First-principles data

r2SCAN+rVV10 gives rhombohedral TlLu2AgSe4 (R-3m) a ΔEf of -1.45 eV atom⁻¹.
r2SCAN meta-GGA predicts that NbAu2Zn (Fm-3m) has a net magnetic moment μ of 0.00 μB per atom.
r2SCAN+rVV10 gives orthorhombic Ta5WTe2 (Pmma) a net magnetic moment μ of 0.00 μB per atom.
r2SCAN+rVV10 predicts that trigonal K3ScV2O8 (P-3m1) has a theoretical bandgap of 3.52 eV.
r2SCAN+D3 gives triclinic S3O4Cl4 (P1) a net magnetic moment μ of 0.00 μB per atom.
r2SCAN+U gives hexagonal protactinium pentoxide (Pa2O5) (P63/mmc) (without spin polarization) an atomic volume of 13.6 Å³/atom.
r2SCAN meta-GGA predicts that Co2GaAl (P4/mmm) has a theoretical bandgap of 0.00 eV.
In the lab, Rb2WO4 (C2/m) shows a volume of 20.38 Å³/atom (diffraction). r2SCAN meta-GGA predicts that monoclinic rubidium tungstate (Rb2WO4) (C2/m) has an atomic volume of 20.4 Å³/atom.
HSE06 hybrid DFT predicts that cubic Tl2MgO4 (Fd-3m) has a net magnetic moment μ of 0.00 μB per atom.
DFT (PBE) predicts that monoclinic molybdenum diphosphide (MoP2) (C2/m) has a ΔEf of -0.52 eV atom⁻¹.
r2SCAN meta-GGA gives tetragonal V4NiP (P4/mcc) an atomic volume of 12.5 Å³/atom.
DFT (PBE) gives trigonal Ta2Co3Ir (P-3m1) an atomic volume of 13.5 Å³/atom.